Calculated properties

BaZnSnSi₂ (I4̄m2) was studied in hybrid DFT (HSE06), where its calculated electronic band gap equals 0.00 eV.

Within DFT (r2SCAN), LaSiAl3 (I4mm) (on the lattice of LaGaAl3) is found to have a mean distance to the closest neighbouring atom of 2.732 Å and a ⟨d_NN⟩ (Si site, 5-fold coordination) of 2.615 Å.

IrRhZnGa (F4̄3m) (-1.5% (110) biaxial strain) was studied in DFT (r2SCAN), where its density of states N(E) averaged over approximately E_F ± 0.2 eV equals 0.232 states/eV per atom, its Fermi velocity averaged over the Fermi surface equals 9.567 10⁵ m/s, its strain energy equals 8.043 meV/atom and its average of the two in-plane principal stresses (tension taken as positive) equals -6.603 GPa.

Within LDA (VWN), lead telluride (P6₃/mmc) is found to have a calculated electronic band gap of 0.00 eV. When PbTe (rock salt, Fm-3m) is measured, the band gap is 0.32 eV (300 K).

CdInGaSe2Te2 (C2) was studied in DFT (r2SCAN), where its ε_s equals 10.8.

zirconium trisulfide (P2₁/m) (+1% axial strain in the [100] direction) was studied in rVV10, where its strain energy equals 0.567 meV/atom and its uniaxial stress (tension positive) equals 0.929 GPa.

PbCdSn₂Se₄ (C2/m) (-1.5% (010) biaxial strain) was studied in PET-OMat-S (machine-learned potential), where its atomic volume equals 27.1 Å^3/atom.

Within DFT (r2SCAN), AlB2 (P6/mmm) is found to have a ΔH_f of -0.04 eV atom⁻¹. Experiment gives it a formation enthalpy of -16 kcal/mol (298 K).

Within PET-OMat-S (machine-learned potential), lithium peroxide (P4₂/mnm) (-1.6% axial strain in the [100] direction) is found to have an atomic volume of 9.9 Å^3/atom. In the lab, unstrained LiO (P63/mmc) shows a volume of 8.47 Å³/atom (diffraction).

WMoSi (Pmmn) was studied in optB88-vdW, where its density of states N(E) averaged over approximately E_F ± 0.2 eV equals 0.495 states/eV per atom.

Within MS1, TaHfSe4 (P2/m) is found to have a density of states N(E) averaged over approximately E_F ± 0.4 eV of 0.367 states/eV per atom.

Within DFT (r2SCAN), Ir₂Cu₂Rh (C2/m) is found to have a min. optical phonon freq. at Γ (imag. as negative) of 57.47 cm-1.

Zr₃CuAl₃Sn₂ (P6̄2m) was studied in hybrid DFT (HSE06) (remark: doubtful: it includes the strain energy of another functional's geometry), where its ΔH_f equals -0.48 eV atom⁻¹.

Within r²SCAN+D3(BJ), Zn₄S₂SeTe (Pm) (+1.6% [100] uniaxial strain, lateral dimensions fixed) is found to have a ⟨ε_∞⟩ of 6.269 and a n_avg (long-wavelength limit, mean over directions) of 2.504.

Within DD-RSH-CAM, TaPtGa (F-43m) (+2% uniaxial strain along [110]) is found to have a calculated electronic band gap of 1.05 eV.

Within SOGGA, Zr₂Co₂Ag (C2/m) is found to have a density of states N(E) averaged over approximately E_F ± 0.4 eV of 0.925 states/eV per atom and a maximum site-projected spin moment of 0.000 Bohr magnetons.

K₂H₂Te (C2/c) was studied in r²SCAN+SOC, where its atomic volume equals 27.5 Å^3/atom.

Within mBEEF, Hg₂Ge₂P₃Sb (C2) is found to have an atomic volume of 24.4 Å^3/atom.

Within hybrid DFT (HSE06), LaPt₂Zn₂ (P4/mmm) is found to have a calculated electronic band gap of 0.00 eV.

SrFeCoP2 (I-4m2) was studied in DFT (r2SCAN), where its ΔH_f equals -0.81 eV atom⁻¹.

PtIrSi (P4/nmm) was studied in hybrid DFT (HSE06), where its min. optical phonon freq. at Γ (imag. as negative) equals 29.44 cm-1.

CuAgAl₁₀ (C2/m) was studied in rev-vdW-DF2, where its density of states N(E) averaged over approximately E_F ± 0.4 eV equals 0.376 states/eV per atom.

LaGaAl (C2/m) was studied in DFT (PBEsol), where its incompressibility equals 68 GPa.

LiHg₂TlSe₃S (Cm) was studied in PET-MAD-S 1.6 (machine-learned potential), where its atomic volume equals 27.6 Å^3/atom.

GaB4AsP3Sb (P1) was studied in DFT (PBEsol), where its ⟨ε_∞⟩ equals 11.31 and its n_avg (long-wavelength limit, mean over directions) equals 3.362.

Sn₃Pt₂S₈Se₂ (P3m1) was studied in PET-OMat-S+D3(BJ) (machine-learned potential) (remark: without LO-TO splitting), where its ω_max(Γ) equals 347 cm-1.

Within PET-OMAD-S (machine-learned potential), Zr₂MgIn (Cmmm) is found to have a ΔH_f of -0.19 eV atom⁻¹.

ZrTi2PtO (I4/mcm) was studied in PBEsol+DMFT, where its largest paramagnetic-state d-shell local moment at long times equals 0.229 Bohr magnetons, its maximum equal-time d-shell moment equals 1.614 Bohr magnetons and its quasiparticle mass enhancement equals 1.221.

Within hybrid DFT (HSE06), lead dioxide (Pnnm) (at a pressure of 1.5 GPa) is found to have an atomic volume of 13.7 Å^3/atom. In experiments on PbO2 (P42/mnm) at ambient pressure, the volume is 13.87 Å³/atom (diffraction).

RbLiWO₄ (I4̄) was studied in DFT (r2SCAN), where its min. optical phonon freq. at Γ (imag. as negative) equals 74.51 cm-1.

HfTi₃Mo₂Pt₂ (I4mm) was studied in r²SCAN+SOC, where its density of states N(E) averaged over approximately E_F ± 0.2 eV equals 0.642 states/eV per atom.

Within mBJ, Al2B4N3P3 (C222) (+1.5% uniaxial strain along [100]) is found to have a calculated smallest direct gap of 1.420 eV.